TiSe2, sheet
functional: PBEsol
vacuum work function: 5.35 eV

Si2GeO6 (C2)
functional: PBEsol
computed lowest direct band-gap energy E_dir: 4.846 eV

NaCl-type tin(II) sulfide
functional: PBEsol
crystal density: 5.283 g/cm³
mean distance to the closest neighbouring atom: 2.872 Å
a: 5.744 Å
avg. NN distance at the Sn site (6 neighbors): 2.872 Å
observed: a = 5.8 Å (NaCl type, 298 K); SnS (orthorhombic, Pnma): density = 5.08 g/cm³

rhenium molybdenum oxide Re3MoO12 (P4/mmm), on the lattice of W3MoO12
functional: r2SCAN
remark: doubtful
near-Fermi-level density of states (DOS, window half-width ≈ 0.4 eV): 0.209 states/eV per atom

Cd4S2TeSe (P4mm)
functional: rVV10
density of states at the Fermi level: 0.132 states/eV per atom

Sb2Se2Te, 2D slab, +4.5% biaxial strain in its plane
functional: rev-vdW-DF2
remark: doubtful
valence band maximum below the vacuum level: 4.57 eV

aluminum indium phosphide Al3InP4 (P-43m)
functional: PET-OMAD-S (machine-learned potential)
mean atomic volume: 21.6 Å³ per atom

Ru-Rh-Ni compound RuRhNi (P3m1), on the lattice of RuCoNi
functional: PBE
near-Fermi-level density of states (DOS, window half-width ≈ 0.2 eV): 1.381 states/eV per atom
mean Fermi speed: 3.603 10⁵ m/s
intraband plasma frequency ωp (isotropic average): 7.325 eV
Drude ħω_p (ab-plane component): 7.740 eV
unscreened plasma frequency along c: 6.415 eV
direction-averaged ρλ: 4.439 10⁻¹⁶ Ω m²

BiSbSe3, sheet, +4.8% biaxial strain in its plane
functional: PBEsol
valence band maximum below the vacuum level: 5.72 eV

PbSnGeSi (Pmm2), +3% biaxial strain in the (001) plane, other dimensions held
functional: PET-OMAD-S (machine-learned potential)
strain energy per atom: 15.78 meV atom⁻¹
direction-averaged in-plane stress σip (positive for tension): 2.739 GPa

carbon, 2D slab, -2% uniaxial strain in its plane, at right angles to a shortest lattice vector
functional: PBEsol
vertical height h between the lowest and highest atoms: 0.000 Å

barium zirconium titanium oxide Ba2ZrTiO6 (P4/mmm), at 16 GPa
functional: HSE06
computed band gap: 3.90 eV
observed: Ba2ZrTiO6 (alloy, Pm-3m) at ambient pressure: band gap = 3.3 eV (diffuse reflectance)

chromium(III) bromide, 2D slab
functional: HSE06
valence band maximum below the vacuum level: 7.56 eV

magnesium orthosilicate (Pbam), at 7.5 GPa
functional: r2SCAN
crystal density: 3.948 g/cm³
mean distance to the closest neighbouring atom: 1.847 Å
minimum distance from Mg to any other atom: 2.022 Å
observed: Mg2SiO4 (forsterite, Pnma) at ambient pressure: density = 3.27 g/cm³ (printed as specific gravity)

antimony (Fm-3m)
functional: PET-OMat-S (machine-learned potential)
mean atomic volume: 27.4 Å³ per atom
observed: volume = 24.49 Å³/atom (diffraction)

Pd2RuIrGe2 (P-6m2)
functional: r2SCAN
near-Fermi-level density of states (DOS, window half-width ≈ 0.2 eV): 0.685 states/eV per atom